DFT results

Crystal, Symmetry, System, experiment, Theory, Result
PuReB2, Pnma, -, -, PBEsol, lattice constant a 5.658 Å; lattice constant b 5.323 Å; lattice constant c 6.441 Å
melilite-type Ba2CoSi2O7, -, -, "a = 8.171, c = 5.337 Å (293 K, diffraction)", r2SCAN, lattice constant a 8.228 Å; lattice constant c 5.413 Å
In4P2AsSb, Amm2, "point defect S_As (site 1 of 2), S doping level: 25%", -, r2SCAN, lattice constant a 4.342 Å; lattice constant b 8.657 Å; lattice constant c 24.47 Å; mean distance from the doped site to its 4 nearest neighbours 2.672 Å; change in volume per atom 0.500 %
HfTi2NbN4, P4mm, -, -, r2SCAN, lattice constant a 3.093 Å; lattice constant c 8.715 Å
PbSnSe2, P4/nmm, -, -, PBEsol, lattice constant a 4.250 Å; lattice constant c 12.07 Å; density 7.366 g/cm³; mean distance to the nearest neighbour 2.976 Å; shortest distance between two atoms 2.956 Å
ScInAl6N8, C2/m, -, -, r2SCAN, lattice constant a 19.53 Å; lattice constant b 2.957 Å; lattice constant c 5.097 Å
magnesium metasilicate post-perovskite, -, "point defect Pt_Si, Pt doping level: 25%", -, HSE06, lattice constant a 2.777 Å; lattice constant b 9.179 Å; lattice constant c 6.762 Å; mean distance from the doped site to its 6 nearest neighbours 1.985 Å; change in volume per atom 6.633 %
Cu4O3, I4_1/amd, "point defect Ge_O (site 2 of 2), Ge doping level: 8.33%", -, r2SCAN, lattice constant a 5.911 Å; lattice constant c 9.883 Å; mean distance from the doped site to its 4 nearest neighbours 2.267 Å; change in volume per atom 4.111 %